Within DFT (LDA), orthorhombic YGa3N4 (Pmm2, orthorhombic) (remark: doubtful: it includes the strain energy of another functional's geometry) is found to have a formation energy of -0.93 eV per atom. Within DFT-r2SCAN, rhombohedral YCrF6 (R-3, rhombohedral) (remark: doubtful: two programs disagree under PBEsol) is found to have a lattice constant a of 5.760 Å and a lattice constant c of 14.11 Å. Within rSCAN, orthorhombic Y4SbS3 (Cmmm, orthorhombic) is found to have a formation energy of -2.02 eV per atom. tetragonal Nb3WAl2 (P4/mmm, tetragonal) was studied in r2SCAN-L, where its density of states within about 0.4 eV of the Fermi level equals 0.739 states/eV per atom. Within DFT-PBEsol, monoclinic Fe2Pt3Co (C2/m, monoclinic) is found to have a volume of 13.3 Å³ per atom. Within DFT-HSE06, Ba2NiZn (R3m) is found to have a lowest optical phonon at the zone centre (negative if imaginary) of 39.40 cm⁻¹. Within DFT-PBEsol, orthorhombic In3P2N (Imm2, orthorhombic) is found to have a lowest optical phonon at the zone centre (negative if imaginary) of 64.84 cm⁻¹. PbSnO3 (R-3) (at 9 GPa) was studied in MS0, where its calculated band gap equals 2.56 eV. In experiments on PbSnO3 (Fd-3m) at ambient pressure, the band gap is 2.8 eV (powder, UV-vis diffuse reflectance). Within DFT-PBEsol, orthorhombic indium metal (In) (Cmcm, orthorhombic) (remark: doubtful) is found to have a mean Fermi velocity of 13.55 10⁵ m/s. Within DFT-r2SCAN, monoclinic CaMg5Se6 (C2/m, monoclinic) (+1% equibiaxial strain in (100)) is found to have a static dielectric constant of 18.9. Within DFT (LDA), Cs3Au2I (Immm) (remark: doubtful) is found to have a hole mass (harmonic mean over directions) of 0.783 m_e. monoclinic Ag4Au2In (Cm, monoclinic) was studied in vdW-DF2, where its formation energy equals -0.06 eV per atom. Within DFT-PBEsol, tetragonal ordered Zn0.4Hg0.6Te (I-4m2, tetragonal) is found to have a calculated band gap of 0.00 eV. Within HSE12s, Ti4AlO2S (P-6m2) is found to have an elastic constant C33 of 339.8 GPa, an elastic constant C44 of 146.1 GPa, a Poisson's ratio (Hill average) of 0.236, a longitudinal speed of sound in a polycrystal of 8.493 km/s, a transverse speed of sound in a polycrystal of 4.992 km/s and an elastic Debye temperature of 716.9 K. tetragonal MgCeSn (I4/mmm, tetragonal) (+2% equibiaxial strain in (100)) was studied in DFT-HSE06, where its volume equals 28.8 Å³ per atom. Within DFT-r2SCAN, tetragonal WNbSi2 (P4mm, tetragonal) is found to have a resistivity times mean free path, ρλ (in the basal plane) of 12.70 10⁻¹⁶ Ω m² and a resistivity times mean free path, ρλ (along c) of 44.78 10⁻¹⁶ Ω m². Within r2SCAN+D3(BJ), tetragonal Sb2Te (P4/nmm, tetragonal) is found to have a density of 6.469 g/cm³, a mean distance to the nearest neighbour of 3.005 Å, a lattice constant a of 3.793 Å, a lattice constant c of 13.24 Å and a mean distance from the Sb site to its first shell of neighbours of 3.676 Å. monoclinic CdBiS2I (C2/m, monoclinic) (lattice fixed to that of MgBiS2I) was studied in DFT-r2SCAN (remark: without LO-TO splitting), where its highest zone-center phonon equals 303 cm⁻¹. Within OFR2, rhombohedral ordered InP0.25Sb0.75 (R3m, rhombohedral) (-1.5% equibiaxial strain in (0001)) is found to have a density of states within about 0.2 eV of the Fermi level of 0.043 states/eV per atom. Within DFT-r2SCAN, triclinic Cd2SiSeS3 (P1, triclinic) is found to have a formation energy of -0.76 eV per atom. Within DFT-HSE06, tetragonal BaRhGeSi2 (I4mm, tetragonal) is found to have a density of states within about 0.2 eV of the Fermi level of 0.332 states/eV per atom, a shear modulus (Hill average) of 38.76 GPa, a Young's modulus (Hill average) of 102.2 GPa, an elastic constant C11 of 128.5 GPa, an elastic constant C12 of 93.51 GPa and an elastic constant C13 of 65.32 GPa. Within DFT-r2SCAN, tetragonal Nb3HfCN3 (I4mm, tetragonal) is found to have a density of states within about 0.2 eV of the Fermi level of 0.459 states/eV per atom. CaZnOSe (P63mc) was studied in TM, where its formation energy equals -1.81 eV per atom. orthorhombic Ni5Al3 (Cmmm, orthorhombic) (+2% biaxial (100) strain at constant perpendicular cell length) was studied in OFR2, where its density of states within about 0.2 eV of the Fermi level equals 0.520 states/eV per atom, its energy relative to the unstrained cell equals 10.28 meV/atom and its mean in-plane stress, positive in tension equals 7.231 GPa. Within DFT (LDA), MoVS2Se2 (P3m1) (at 4 GPa) is found to have a volume of 16.7 Å³ per atom. Within DFT-PBEsol, hexagonal TiCoGe (P-62m, hexagonal) ([11-20] axis strained uniaxially by -2.4%) is found to have a magnetic moment of 0.00 μB per atom. monoclinic ordered HfSe1.75S0.25 (Cm, monoclinic) was studied in r2SCAN+rVV10, where its formation energy equals -1.58 eV per atom. Within DFT-PBEsol, tetragonal Cu4PtAl5 (P4/mmm, tetragonal) is found to have a lowest optical phonon at the zone centre (negative if imaginary) of 64.81 cm⁻¹. In2Ga2N3Sb (Amm2) was studied in DFT-HSE06 (remark: without LO-TO splitting), where its highest zone-center phonon equals 549 cm⁻¹. Cd3Zn2Se2Te3 (Imm2) was studied in rev-vdW-DF2, where its hole mass (harmonic mean over directions) equals 0.127 m_e. Within DFT-PBEsol, orthorhombic VPd5 (Cmmm, orthorhombic) is found to have a volume of 14.2 Å³ per atom. Within LAK, trigonal Ta2W7 (P-3m1, trigonal) is found to have a density of states within about 0.2 eV of the Fermi level of 0.313 states/eV per atom.